{"compound": "WOCl2", "space_group": "I41/amd", "method": "DFT-r2SCAN", "E_f [eV/atom]": -1.35, "lab value": "WOCl2 (phase not stated): formation enthalpy -648 kJ/mol (298 K)"}
{"compound": "V2Si2O7", "space_group": "C2/m", "method": "DFT-r2SCAN", "ρ [g/cm^3]": 3.83, "E_coh [eV/atom]": 6.28}
{"compound": "Ba3(AsO4)2", "space_group": "R-3m", "method": "DFT-HSE06", "theoretical Eg [eV]": 6.28}
{"compound": "K2CuPd3O6", "space_group": "R-3m", "method": "DFT-r2SCAN", "remark": "the magnetic order is undecided", "magnetic moment per atom [μ_B/atom]": 0.25}
{"compound": "4H-SrMnO3", "system": "element: Li", "method": "r2SCAN+U", "V_avg for Li intercalation [V]": 1.51, "Li intercalation capacity [mAh/g]": 35}
{"compound": "TbS2", "space_group": "P21/c", "method": "DFT-PBEsol", "average volume per atom [Å3/atom]": 19.5}
{"compound": "HfRuPt2", "space_group": "P4/mmm", "method": "DFT-r2SCAN", "bulk modulus K [GPa]": 256}
{"compound": "Li2FeAlO4", "space_group": "C2221", "method": "r2SCAN+U", "maximum altermagnetic spin splitting [eV]": 0.15, "average altermagnetic spin splitting [eV]": 0.017, "E(lowest non-altermagnetic order) − E(lowest altermagnetic order) [meV per magnetic atom]": 1.6}
{"compound": "CeSi2", "space_group": "I41/amd", "method": "r2SCAN, from the Fermi surface", "average plasma frequency [eV]": 4.40}
{"compound": "CsHfF5", "space_group": "Pnma", "method": "DD-r2SCANH with spin-orbit coupling", "theoretical Eg [eV]": 12.89}
{"compound": "Pb2(BO3)Br", "space_group": "P321", "method": "DFT-PBE", "theoretical minimum direct band gap [eV]": 3.43, "lab value": "band gap 3.33 eV (UV absorption edge)"}
{"compound": "PaAl3", "space_group": "I4/mmm", "method": "DFT-r2SCAN", "magnetic moment per atom [μ_B/atom]": 0.00}
{"compound": "Li2ZrN2", "space_group": "P-3m1", "method": "DFT-r2SCAN", "ρ [g/cm^3]": 4.37, "energy above the convex hull of competing phases [meV atom⁻¹]": -114, "E_coh [eV/atom]": 5.00}
{"compound": "FeCr2O8", "space_group": "C2/m", "method": "r2SCAN+U", "E_f [eV/atom]": -1.42}
{"compound": "CsB2F7", "space_group": "Fmm2", "method": "DFT-PBE", "ρ [g/cm^3]": 2.69, "energy above the convex hull of competing phases [meV atom⁻¹]": 15, "E_coh [eV/atom]": 5.07}
{"compound": "SrEuCl2F2", "space_group": "P4/nmm", "method": "DFT-r2SCAN", "ρ [g/cm^3]": 4.92, "energy above the convex hull of competing phases [meV atom⁻¹]": 0, "E_coh [eV/atom]": 4.94}